Computed values

Calculations on Al3GaSb2As2 (Fmm2) (+1.6% biaxial strain in the (001) plane, other dimensions held) with HSE06@PBE yield a calculated smallest direct gap of 0.977 eV.
With DFT (LDA), we obtain for Nb2ZrN3 (P-3m1) an electronic density of states near the Fermi level (within about 0.2 eV) of 0.420 states/eV per atom.
Calculations on ZrTaPtZn (P4mm) with DFT-PBE yield an atomic volume of 17.6 Å3/atom.
Calculations on InNaS2 (R-3m) (same cell size and shape as NaBiS2) with DFT-PBE (remark: doubtful; without LO-TO splitting) yield a top zone-centre optical mode of 237 cm^-1. In experiments on InNaS2 (rhombohedral layered, R-3m), the highest zone-centre phonon is 293 cm⁻¹ (film, 300 K, Raman).
Calculations on TiMoHf2 (Fm-3m) with DFT-PBE yield a D_calc of 10.85 g cm⁻³, an average nearest-neighbor distance of 2.920 Å, a unit-cell parameter a of 6.742 Å and an average distance from the Hf site to its 8 nearest neighbors of 2.920 Å.
Calculations on Ruddlesden-Popper TiSr2O4 (biaxially strained by -1% in the (110) plane) with LAK yield a strain-induced change in total energy of 2.902 meV per atom and an average of the two in-plane principal stresses (tension taken as positive) of -3.002 GPa.
Calculations on antiperovskite PbSc3B (at 6 gigapascals) with r2SCAN+rVV10 yield an atomic volume of 19.1 Å3/atom. Experiment gives PbSc3B (Pm-3m) at ambient pressure a volume of 19.75 Å³/atom (diffraction).
Calculations on Al3BSb4 (P-43m) (-3% uniaxial strain along [001], other dimensions held) with DFT-PBE yield a calculated band-gap energy of 0.00 eV.
Calculations on CuSrOTe (Cmcm) with MACE-MPA-0 (machine-learned potential) (remark: doubtful: it relaxed to a cell whose proportions differ from the given one's by over 8%) yield a min. optical phonon freq. at Γ (imag. as negative) of -181.4 cm^-1.
With DFT-r2SCAN, we obtain for Al3TiN4 (P-43m) an atomic volume of 11.0 Å3/atom.
With HSEsol, we obtain for Ti3SnPb2O9 (P-3m1) a calculated band-gap energy of 2.39 eV.
Calculations on InScN2 (R-3m) with DFT-PBE yield a calculated smallest direct gap of 2.550 eV.
With RPBE, we obtain for Mn5O8 (C2/m) a net magnetic moment μ of 0.08 μB per atom.
Calculations on B2 RuTa with DFT-PBEsol yield an electronic density of states near the Fermi level (within about 0.2 eV) of 1.539 states/eV per atom and an average Fermi velocity of 3.473 10⁵ m/s.
Calculations on CoAl (R-3m) with EAM (force field) (remark: doubtful: it relaxed to a cell whose proportions differ from the given one's by over 8%) yield an atomic volume of 13.7 Å3/atom.
With DFT-PBEsol, we obtain for NiRbCl3 (P63/mmc) a largest atomic spin magnetic moment of 1.423 μ_B. In the lab, it shows an ordered moment of 1.6 μB (for Ni, extrapolated to 0 K).
With DFT-r2SCAN, we obtain for Heusler GaFeCo2 an atomic volume of 11.4 Å3/atom. When it is measured, the volume is 11.80 Å³/atom (diffraction).
With MS2, we obtain for SiGe (P-6m2) a calculated smallest direct gap of 1.029 eV.
With DFT-r2SCAN, we obtain for a two-dimensional crystal of MoS2 (biaxially strained in plane by -1.6%) a strain-induced change in total energy of 9.060 meV per atom and an avg. in-plane σ2D (tension > 0) of -2.998 N/m.
Calculations on TiZrO4 (P21212) with DFT-PBEsol yield a calculated band-gap energy of 2.74 eV. In experiments on TiZrO4 (alloy, Pbcn), the band gap is 3.65 eV (diffuse reflectance at room temperature).
With DFT-PBEsol, we obtain for PdPt3Ge2Si2 (Pm) (uniaxial ε_[100] = +1.6%, ε⊥ = 0) an electronic density of states near the Fermi level (within about 0.2 eV) of 0.250 states/eV per atom, a strain-induced change in total energy of 2.857 meV per atom and a uniaxial stress (tension positive) of 3.803 GPa.
Calculations on ScGaO3 (R-3) with DFT-PBE yield a formation energy per atom of -2.64 eV atom⁻¹.
Calculations on PdSi (F-43m) (at 12 gigapascals) with DFT-r2SCAN yield an atomic volume of 18.0 Å3/atom. Experimentally, PdSi (Pnma) at ambient pressure has a volume of 14.65 Å³/atom (diffraction).
With DFT-PBEsol, we obtain for CuAu-ordered Ga2PAs (P-4m2) an atomic volume of 21.4 Å3/atom.